DFT-HSE06 predicts that InScOBr2 [Cmcm] has a theoretical direct band gap of 2.96 eV.
DFT-HSE06 gives PdNa2Se2 [Cmc21] a theoretical direct band gap of 2.10 eV.
DFT-HSE06 gives I-copper tungsten selenide a theoretical direct band gap of 2.21 eV.
DFT-HSE06 predicts that Mg3ZnO4 [Pmn21] has a theoretical direct band gap of 4.52 eV.
DFT-HSE06 gives Pb2MgWO6 [Pmn21] a theoretical direct band gap of 3.48 eV.
DFT-r2SCAN predicts that CuAgBaLi2Se3 [Cmcm] has a theoretical direct band gap of 2.43 eV.
DFT-HSE06 gives Na5LaW4O16 [I41/a] a theoretical direct band gap of 5.89 eV.
DFT-HSE06 gives AuZnAgI4 [I-4] a theoretical direct band gap of 2.64 eV.
DFT-r2SCAN gives Li6PCl3 [P3m1] a theoretical direct band gap of 2.25 eV.
DFT-HSE06 gives CaZn(SeCN)4 [P-1] a theoretical direct band gap of 4.16 eV.
Experimentally, NbCuO3 (C2/m) has a smallest direct gap of 2.09 eV (powder, diffuse reflectance). DFT-HSE06 gives NbCuO3 [R3c] a theoretical direct band gap of 1.75 eV.
DFT-HSE06 predicts that Mg2TaN3 [C2/c] has a theoretical direct band gap of 2.13 eV.
As measured, NaAsS2 (P21/c) has a band gap of 2.23 eV. DFT-HSE06 gives NaAsS2 [P21] a theoretical direct band gap of 2.22 eV.
Measurements on Li2GeTeO6 (R3) find a band gap of 4.65 eV (powder, diffuse reflectance). DFT-HSE06 predicts that Li2GeTeO6 [R3] has a theoretical direct band gap of 5.47 eV and a theoretical E_gap with SO coupling of 5.26 eV.
DFT-HSE06 predicts that SnCuHoCl6 [P3] (remark: 4f levels left out) has a theoretical direct band gap of 4.03 eV.
DFT-HSE06 gives Pb6MoO12B2 [Cmcm] a theoretical direct band gap of 3.00 eV.
DFT-HSE06 gives PbInBaH [P3m1] a theoretical direct band gap of 0.20 eV.
DFT-HSE06 gives Cu2ZnGeO4 [C222] a theoretical direct band gap of 2.09 eV, a D_calc of 4.86 g/cm3 and an E_compound − E_competing phases of 52 meV atom⁻¹.
Experiment gives Sb2S3 (Pnma) a smallest direct gap of 1.72 eV (single crystal, optical absorption) and a band gap of 1.63 eV (300 K, direct). DFT-HSE06 predicts that Sb2S3 [P21/m] has a theoretical direct band gap of 1.87 eV and a theoretical E_gap with SO coupling of 1.73 eV.
DFT-HSE06 gives Zn4SI6 [F-43m] a theoretical direct band gap of 3.03 eV and a theoretical E_gap with SO coupling of 2.69 eV.
r2SCAN+rVV10 gives RbCaI3 [R3c] a theoretical direct band gap of 4.35 eV.
DFT-HSE06 predicts that SrCd2SbP [P21/m] has a theoretical direct band gap of 0.68 eV.
In experiments on SnBr2 (Pnma), the band gap is 3.4 eV (powder, 300 K, diffuse reflectance) and the density is 4.923 g/cm³. HSE06+D3 gives stannous bromide [P-3m1] a theoretical direct band gap of 2.66 eV and a D_calc of 4.67 g/cm3.
Measurements on SbSiTe3 (R-3) find a band gap of 0.6 eV (powder, optical absorption edge). DFT-HSE06 predicts that SbSiTe3 [R-3] has a theoretical direct band gap of 0.92 eV.